When GeSe2 (P21/c) is measured, the formation enthalpy is -102 kJ/mol (by combustion calorimetry in fluorine). With HSE06+D3, we obtain for β-GeSe2 [P21/c] an energy of formation of -0.28 eV per atom.

Calculations on Be4CrMo [P-3m1, No. 164] with r²SCAN yield an energy of formation of -0.27 eV per atom.

With r²SCAN+rVV10, we obtain for V4Ni2O9 [Cc, No. 9] an energy of formation of -2.31 eV per atom.

Calculations on Ti12Hf4CdBa15O48 [Cm, No. 8] with HSE06 yield an energy of formation of -3.22 eV per atom.

Calculations on Zn7SrO8 [P3m1, No. 156] with r²SCAN yield an energy of formation of -1.74 eV per atom.

Calculations on Bi2PdSr [Immm, No. 71] with r²SCAN+rVV10 yield an energy of formation of -0.64 eV per atom.

With r²SCAN, we obtain for RhTiGe [Ima2, No. 46] an energy of formation of -0.83 eV per atom.

Calculations on Ca23MnHf4O32 [Cmmm] with r²SCAN0 yield an energy of formation of -3.32 eV per atom.

Calculations on Cr3Fe3Li4Sb2O16 [Cm, No. 8] with r²SCAN+U yield an energy of formation of -2.05 eV per atom.

With r²SCAN+U, we obtain for Mg3NiO4 [Pm-3m] an energy of formation of -2.61 eV per atom.

With PBEsol, we obtain for Al36MnTi36Zr35 [R-3m, No. 166] an energy of formation of -0.33 eV per atom.

With r²SCAN, we obtain for Zn2BaO3 [Cmc21, No. 36] an energy of formation of -2.02 eV per atom.